According to GGA-PBEsol, Mg2NH [R-3m] has a V/N of 11 Å³ per atom. At the r²SCAN level, rhombohedral NaCa$_{2}$CsCl$_{6}$ [R3] (remark: without LO-TO splitting) shows a highest phonon wavenumber at q = 0 (without LO–TO splitting) of 265 cm^-1. Experiment gives LaNi2 (Fd-3m) a volume of 15.86 Å³/atom (diffraction). At the rVV10 level, C15 LaNi$_{2}$ [Fd-3m] shows a V/N of 17 Å³ per atom. At the GGA-PBEsol level, tetragonal HfTi$_{2}$Au [P4/mmm] shows a Debye temperature Θ$_{D}$ from the average sound velocity of 280.6 K. At the r²SCAN+SOC level, tetragonal BaAu$_{2}$Sn$_{2}$ [I4/mmm] shows a heat of formation of -0.6 eV atom⁻¹. Experiment gives BaSnO3 (Pm-3m) a volume of 13.87 Å³/atom (diffraction). According to r²SCAN, rhombohedral BaSnO$_{3}$ [R-3] has a V/N of 16 Å³ per atom. At the GGA-PBEsol level, Ca5Se4Te [Immm] (remark: without LO-TO splitting) shows a highest phonon wavenumber at q = 0 (without LO–TO splitting) of 239 cm^-1. According to TM, orthorhombic HfTaPt$_{4}$ [Cmmm] (remark: doubtful: the cell and its end members may not have kept one structure) has an energy relative to the composition-weighted average of HfPt$_{2}$ and TaPt$_{2}$ in their I4/mmm forms of -17.49 meV atom⁻¹. At the r²SCAN level, Ca2AgAuP2 [C2/m] shows a near-Fermi-level density of states (DOS, window half-width ≈ 0.4 eV) of 0.125 states/eV per atom, a Γ-point frequency of the computational cell's topmost phonon branch of 319.3 cm^-1 and an energy relative to the composition-weighted average of CaAuP and CaAgP in their P63/mmc forms of 4.710 meV atom⁻¹. At the HSE level, tetragonal Ag$_{2}$ZnAsS$_{4}$ [I-42m] shows a heat of formation of -0.2 eV atom⁻¹. According to HISS, orthorhombic Li$_{2}$GeSSe$_{2}$ [Cmc2$_{1}$] has an electron effective mass of 0.57 m_0. According to MACE-MPA-0 (machine-learned potential), Pd4Ge [P2/m] has a V/N of 16 Å³ per atom. According to GGA-PBEsol, tetragonal SrNiRuGe$_{2}$ [I-4m2] has a V/N of 18 Å³ per atom. According to r²SCAN, orthorhombic MgH$_{2}$ [Pnma] has a lowest zone-centre optic mode frequency (negative when imaginary) of 130.2 cm^-1. According to WC, tetragonal AgCu$_{2}$Zn$_{4}$ [I4/mmm] has a computed electronic band gap of 0.0 eV. At the r²SCAN level, MgPd2Sn [Fm-3m] (remark: without LO-TO splitting) shows a highest phonon wavenumber at q = 0 (without LO–TO splitting) of 242 cm^-1. According to GGA-PBEsol, orthorhombic BaCaIrAgN [Imma] has a bulk modulus B of 74 GPa. At the HSE12s level, NiAl [Pmmn] shows a lowest zone-centre optic mode frequency (negative when imaginary) of 109.0 cm^-1. According to r²SCAN, tetragonal BeCu$_{2}$GeTe$_{4}$ [I-42m] has a near-Fermi-level density of states (DOS, window half-width ≈ 0.4 eV) of 0.185 states/eV per atom. According to OFR2, tetragonal Ti$_{4}$CN [I-4m2] (remark: doubtful: it includes the strain energy of another functional's geometry) has a heat of formation of -1.1 eV atom⁻¹. According to GGA-PBEsol, CaAgAuIn [F-43m] has a near-Fermi-level density of states (DOS, window half-width ≈ 0.4 eV) of 0.389 states/eV per atom, a Γ-point frequency of the computational cell's topmost phonon branch of 205.5 cm^-1 and an energy relative to the composition-weighted average of CaAg$_{2}$In and CaAu$_{2}$In in their Fm-3m forms of -9.004 meV atom⁻¹. At the r²SCAN level, tetragonal Y$_{4}$CuZn [P4/mmm] (with the lattice vectors of Y$_{4}$AgZn) shows a mean nearest-neighbor separation of 3.057 Å and an average distance from the Cu site to its 8 nearest neighbors of 3.038 Å. According to PET-OMat-S (machine-learned potential), monoclinic Mn$_{2}$GaC [C2/m] has a heat of formation of -0.2 eV atom⁻¹. At the PET-MAD-S 1.6+D3(BJ) (machine-learned potential) level, rhombohedral MgSe [R3m] (+1.6% [1-100] uniaxial strain) (remark: without LO-TO splitting) shows a highest phonon wavenumber at q = 0 (without LO–TO splitting) of 322 cm^-1. According to GGA-PBEsol, A15 V$_{3}$Ga (under +1.8% shear between [110] and [001]) has a lowest zone-centre optic mode frequency (negative when imaginary) of 86.81 cm^-1. At the optPBE-vdW level, BiTeF [P63mc] shows a V/N of 28 Å³ per atom. According to DFT-LDA, tetragonal YCu$_{4}$Al$_{2}$ [I4/mmm] (remark: doubtful: it includes the strain energy of another functional's geometry) has a heat of formation of -0.4 eV atom⁻¹. At the GGA-PBEsol level, orthorhombic CsMgAgTe$_{2}$ [Cmme] shows a V/N of 35 Å³ per atom. According to GGA-PBEsol, tetragonal Mg$_{2}$La$_{2}$Pd [I4/mmm] (-1.5% biaxial strain parallel to (001)) has a lowest zone-centre optic mode frequency (negative when imaginary) of 51.39 cm^-1. According to rVV10, trigonal ordered TiS$_{1.5}$Se$_{0.5}$ [P-3m1] has a near-Fermi-level density of states (DOS, window half-width ≈ 0.4 eV) of 0.298 states/eV per atom, a shear modulus (VRH average) of 25.74 GPa, a modulus of elasticity (Hill average) of 63.68 GPa, a C$_{11}$ of 128.9 GPa, a C$_{12}$ of 29.32 GPa and a C$_{13}$ of 14.68 GPa. According to GGA-PBEsol, monoclinic Y$_{2}$PtGa$_{3}$ [Cm] has a room-temperature resistivity of 45 micro-ohm cm. According to DFT-LDA, orthorhombic Cs$_{2}$SnBrI$_{3}$ [Immm] has a polycrystalline transverse sound velocity of 1.074 km/s and a Debye temperature Θ$_{D}$ from the average sound velocity of 101.0 K.